Calculated properties

1. Cr₂Fe₃O₆ (P1̄, no. 2): r²SCAN+U net magnetic moment μ 0.00 Bohr magnetons per atom
2. CoAgCaF₆ (P2₁/c, no. 14): r²SCAN+U (remark: the magnetic order is undecided) net magnetic moment μ 0.00 Bohr magnetons per atom
3. InCrBr7 (P-1): r²SCAN+U+rVV10 (remark: the magnetic order is undecided) net magnetic moment μ 0.33 Bohr magnetons per atom
4. AlGaZn₂Sb₂Se₂ (P2₁, no. 4): r²SCAN+rVV10 net magnetic moment μ 0.00 Bohr magnetons per atom
5. Ge₂SiP₄ (I4̄, no. 82): r²SCAN+rVV10 net magnetic moment μ 0.00 Bohr magnetons per atom
6. TiGa₂MgO₆ (P6₃mc, no. 186): r2SCAN net magnetic moment μ 0.00 Bohr magnetons per atom
7. BiCa₂SrN₃ (Cmmm, no. 65): r2SCAN net magnetic moment μ 0.00 Bohr magnetons per atom
8. GaZrGe₆ (Pmma, no. 51): r2SCAN net magnetic moment μ 0.00 Bohr magnetons per atom
9. RuBi₃Sr₂O₁₂ (P1̄, no. 2): r2SCAN net magnetic moment μ 0.00 Bohr magnetons per atom
10. MoCoSrN₃ (Cc, no. 9): r²SCAN+rVV10 net magnetic moment μ 0.00 Bohr magnetons per atom
11. MoN₂ (P6₃/mmc, no. 194): r²SCAN+rVV10 net magnetic moment μ 0.00 Bohr magnetons per atom
12. Cu5CoSc6O13 (Amm2): r²SCAN+U net magnetic moment μ 0.00 Bohr magnetons per atom
13. BaBF₅ (P2₁, no. 4): r2SCAN net magnetic moment μ 0.00 Bohr magnetons per atom
14. LiCuVO4 (Imma): r2SCAN net magnetic moment μ 0.00 Bohr magnetons per atom; vs measured: saturation moment per atom = 0.1643 μB (single crystal, in a saturating field, along c, 1.3 K, pulsed-field magnetisation)
15. SnV2O6 (P321): r2SCAN net magnetic moment μ 0.22 Bohr magnetons per atom
16. ZnCu₃O₄ (C222, no. 21): r2SCAN net magnetic moment μ 0.00 Bohr magnetons per atom
17. MgNiSi2O6 (P21/c): r²SCAN+U net magnetic moment μ 0.00 Bohr magnetons per atom
18. BiFe3O6 (Pna21): r²SCAN+U net magnetic moment μ 0.00 Bohr magnetons per atom
19. GaCr₂Ge (P4/nmm, no. 129): r2SCAN (remark: the magnetic order is undecided) net magnetic moment μ 0.79 Bohr magnetons per atom
20. Pd₈CoCa₆Si₃ (C2/m, no. 12): PBEsol net magnetic moment μ 0.00 Bohr magnetons per atom
21. PbSe₃ (P4̄2₁m, no. 113): r2SCAN net magnetic moment μ 0.00 Bohr magnetons per atom
22. SrRu2O4 (I41/amd): r2SCAN (remark: the magnetic order is undecided) net magnetic moment μ 0.29 Bohr magnetons per atom
23. IrCuO₃ (P2/m, no. 10): r2SCAN (remark: the magnetic order is undecided) net magnetic moment μ 0.03 Bohr magnetons per atom
24. Cu₃SF (P31c, no. 159): r²SCAN+rVV10 net magnetic moment μ 0.00 Bohr magnetons per atom
25. MnCo₂ZnO₄ (I4̄2m, no. 121): r²SCAN+U net magnetic moment μ 0.12 Bohr magnetons per atom
26. MgGa2GeMo2O10 (P2/c): r2SCAN net magnetic moment μ 0.00 Bohr magnetons per atom
27. Sc₂MnBaS₅ (Cmc2₁, no. 36): r2SCAN net magnetic moment μ 0.00 Bohr magnetons per atom
28. Y3S5 (P21): r²SCAN+rVV10 net magnetic moment μ 0.00 Bohr magnetons per atom
29. TiMg₃O₅ (Pbam, no. 55): r2SCAN net magnetic moment μ 0.00 Bohr magnetons per atom
30. Li3Fe2SbO6 (Cm): r²SCAN+U net magnetic moment μ 0.00 Bohr magnetons per atom
31. TbTm4OsTe4 (C2/m): r²SCAN+rVV10 (remark: 4f moments left out) net magnetic moment μ 0.00 Bohr magnetons per atom
32. W₂ZrO₇ (Pc, no. 7): r²SCAN+rVV10 net magnetic moment μ 0.01 Bohr magnetons per atom